Simulation summary

According to DFT-PBEsol, AlGaIn2P4 (space group Cm) has a volume per atom of 23 Å3/atom. At the rev-vdW-DF2 level, SnGeBi4Te8 (space group C2/m) shows a volume per atom of 33 Å3/atom. Experiment gives PdO (P42/mmc) a volume of 12.23 Å³/atom (diffraction). According to MACE-MPA-0 (machine-learned potential), tetragonal palladium oxide (space group P42/mmc) has a volume per atom of 13 Å3/atom. At the DFT-PBEsol level, TiInAlMgN4 (space group P3m1) shows a volume per atom of 12 Å3/atom. Experimentally, RbAu (Pm-3m) has a volume of 34.41 Å³/atom (293 K, diffraction). At the DFT-r2SCAN level, rubidium auride (RbAu) (space group Pm-3m) shows a volume per atom of 34 Å3/atom. According to PBE+D3(BJ), In2SeS (space group P-3m1) has a volume per atom of 28 Å3/atom. According to MACE-MPA-0 (machine-learned potential), MnP-type vanadium arsenide (space group Pnma) has a volume per atom of 15 Å3/atom. At the DFT-PBE level, Hf2GeSiO8 (space group C2/m) shows a volume per atom of 11 Å3/atom. According to DFT-r2SCAN, ordered W0.5Mo0.5 (space group Imma) has a volume per atom of 16 Å3/atom. As measured, ThN (Fm-3m) has a volume of 17.01 Å³/atom (diffraction). According to PET-MAD-S 1.6 (machine-learned potential), rock-salt ThN (space group Fm-3m) has a volume per atom of 17 Å3/atom. According to DFT-PBE, Zn2CdS3 (space group I-4m2) has a volume per atom of 22 Å3/atom. At the MACE-MPA-0 (machine-learned potential) level, Li4HfZrO6 (space group C2) shows a volume per atom of 10 Å3/atom. According to PET-OMat-S (machine-learned potential), IrRh2Al3 (space group C2/m) has a volume per atom of 14 Å3/atom. At the DFT-PBEsol level, SnKCsCl6 (space group F-43m) shows a volume per atom of 29 Å3/atom. According to DFT-PBEsol, SnTiPbBaO6 (space group Pm) has a volume per atom of 14 Å3/atom. At the PBEsol+D3 level, LaB2O4Br (space group P-1) shows a volume per atom of 14 Å3/atom. Experimentally, TiO2 (P42/mnm) has a volume of 10.40 Å³/atom (diffraction). According to MACE-MPA-0+D3(BJ) (machine-learned potential), bronze-phase titanium dioxide has a volume per atom of 12 Å3/atom. According to DFT-PBEsol, rock-salt germanium carbide (space group Fm-3m) has a volume per atom of 10 Å3/atom. According to DFT-PBE, GaInAsSb (space group Pmm2) has a volume per atom of 30 Å3/atom. According to DFT-r2SCAN, Pt2Pd4Si3 (space group Amm2) has a volume per atom of 14 Å3/atom. According to DFT-PBEsol, ordered Ta1.5Nb0.5O5 (space group Pm) has a volume per atom of 17 Å3/atom. At the DFT (LDA) level, ordered In0.8Ga0.2As (space group Imm2) shows a volume per atom of 26 Å3/atom. At the DFT-PBEsol level, CdAs (space group Pbca) shows a volume per atom of 23 Å3/atom. According to DFT-PBEsol, MgMn6Sn3Ge3 (space group P-6m2) has a volume per atom of 15 Å3/atom.